First-principles data

As measured, SrF2 (Fm-3m) at ambient pressure has a volume of 16.26 Å³/atom (diffraction). We ran PBE+D4 on fluorite-type SrF$_{2}$ (at 6 GPa) and found that its average volume per atom is 15.4 A^3/atom.
We ran TASK on Ba3P4 (Fdd2) (on the lattice of Sr3P4) and found that its CBM effective mass is 0.91 m₀.
We ran DFT-PBE on tetragonal barium lithium tin selenide BaLi$_{2}$SnSe$_{4}$ (No. 121) and found that its CBM effective mass is 0.46 m₀.
When orthorhombic MnSi$_{12}$C$_{2}$ (No. 74) is calculated with DFT-PBE, the enthalpy of formation is 0.33 eV atom⁻¹.